First-principles data

PtCu₅ (P4/mmm) was studied in PBEsol, where its electron-phonon resistivity at 300 K equals 3 uOhm cm.

Pt₂AgGa (P4/mmm) was studied in PBEsol, where its electron-phonon resistivity at 300 K equals 4 uOhm cm.

NbNiSi (P6₃mc) was studied in r2SCAN, where its electron-phonon resistivity at 300 K equals 83 uOhm cm.

SrCa2Ag (P4mm) was studied in r2SCAN, where its electron-phonon resistivity at 300 K equals 20 uOhm cm.

ZrMo₂N₃ (P6̄m2) was studied in PBEsol (remark: doubtful), where its electron-phonon resistivity at 300 K equals 66 uOhm cm.

Hf₂BSe (R3m) (using the Hf₂CSe cell parameters) was studied in r2SCAN, where its electron-phonon resistivity at 300 K equals 29 uOhm cm.

rock-salt TiC (Fm3̄m) (uniaxial strain ε = +0.75% along [001]) was studied in r2SCAN, where its electron-phonon resistivity at 300 K equals 12 uOhm cm. Experimentally, unstrained TiC (Fm-3m) has a resistivity of 70 μΩ cm (ceramic, 293 K).

Cd2Y (Fd-3m) was studied in PBEsol, where its electron-phonon resistivity at 300 K equals 51 uOhm cm.

MgSr₂Al₇ (P4̄m2) was studied in r2SCAN, where its electron-phonon resistivity at 300 K equals 17 uOhm cm.

Within PBEsol, RuPtGa2 (P4/mmm) is found to have an electron-phonon resistivity at 300 K of 14 uOhm cm.

Within r2SCAN, CaLaPdZn (Amm2) is found to have an electron-phonon resistivity at 300 K of 66 uOhm cm.

Within r2SCAN, CaCuAl (P6̄2m) is found to have an electron-phonon resistivity at 300 K of 16 uOhm cm.

HfZrMoCu (F4̄3m) was studied in PBEsol, where its electron-phonon resistivity at 300 K equals 18 uOhm cm.

V2ZnN (R-3m) (on the lattice of Ti2ZnN) was studied in PBEsol, where its electron-phonon resistivity at 300 K equals 28 uOhm cm.

Within r2SCAN, HfNb₂TiC₄ (P2/m) is found to have an electron-phonon resistivity at 300 K of 23 uOhm cm.

Within PBEsol, ZrTi₂O (Cmmm) is found to have an electron-phonon resistivity at 300 K of 29 uOhm cm.

HfTiSi (Ima2) was studied in r2SCAN, where its electron-phonon resistivity at 300 K equals 26 uOhm cm.

Ti₃Ta₂NbC₆ (P3̄m1) was studied in r2SCAN, where its electron-phonon resistivity at 300 K equals 19 uOhm cm.

CrB-type CaSi (Cmcm) (uniaxial strain ε = -1% along [100]) was studied in PBEsol, where its electron-phonon resistivity at 300 K equals 30 uOhm cm. Experiment gives unstrained CaSi (Cmcm) a resistivity of 282 μΩ cm (polycrystal, 273 K).

LaCu₂Zn₃ (P6/mmm) was studied in PBEsol, where its electron-phonon resistivity at 300 K equals 17 uOhm cm.

Cu₂GaAl₂ (P3̄m1) was studied in PBEsol, where its electron-phonon resistivity at 300 K equals 9 uOhm cm.

Within r2SCAN, Lu₄N₃ (I4/mmm) (using the Y₄N₃ cell parameters) is found to have an electron-phonon resistivity at 300 K of 59 uOhm cm.

Within PBEsol, Mg2Ga (P4/nmm) (on the lattice of Mg2Si) is found to have an electron-phonon resistivity at 300 K of 11 uOhm cm.

HfIrCu₂ (P4/mmm) (using the HfIrRh₂ cell parameters) was studied in r2SCAN, where its electron-phonon resistivity at 300 K equals 28 uOhm cm.